Calculated properties

Task: estimate the LDA result for cubic BAs in F-43m, no. 216 (uniaxially strained by +3.6% along [111]).
Answer: volume 13.8 A^3/atom
Experimentally, unstrained BAs (F-43m) has a volume of 13.63 Å³/atom (diffraction).

Q: What does PET-MAD-S 1.6 (machine-learned potential) give for anatase TiO2 in I41/amd (+3% biaxial strain in the (110) plane)?
A: The volume is 11.6 A^3/atom.
When unstrained TiO2 (I41/amd) is measured, the volume is 11.36 Å³/atom (diffraction).

Q: What does MACE-MPA-0 (machine-learned potential) give for hexagonal SnAuLi in P63/mmc, no. 194?
A: The volume is 19.6 A^3/atom.
Experiment gives it a volume of 19.01 Å³/atom (diffraction).

Q: What does PET-MAD-S 1.6 (machine-learned potential) give for hexagonal ordered Si0.5Sn0.5 in P-6m2, no. 187?
A: The volume is 27.3 A^3/atom.

Task: estimate the PBEsol result for cubic Pb in Fm-3m, no. 225.
Answer: volume 30.0 A^3/atom
Experiment gives it a volume of 30.32 Å³/atom (diffraction).

Task: estimate the PBEsol result for cubic NbO in Pm-3m, no. 221.
Answer: volume 12.3 A^3/atom
When NbO (Pm-3m) is measured, the volume is 12.44 Å³/atom (diffraction).

Task: estimate the SCAN result for tetragonal WSiC2 in P-4m2, no. 115.
Answer: volume 11.7 A^3/atom

Q: What does PET-OMat-S (machine-learned potential) give for rock-salt HfN in Fm-3m, no. 225 (uniaxially strained by +0.8% along [110])?
A: The volume is 11.7 A^3/atom.
Measurements on unstrained HfN (Fm-3m) find a volume of 11.53 Å³/atom (diffraction).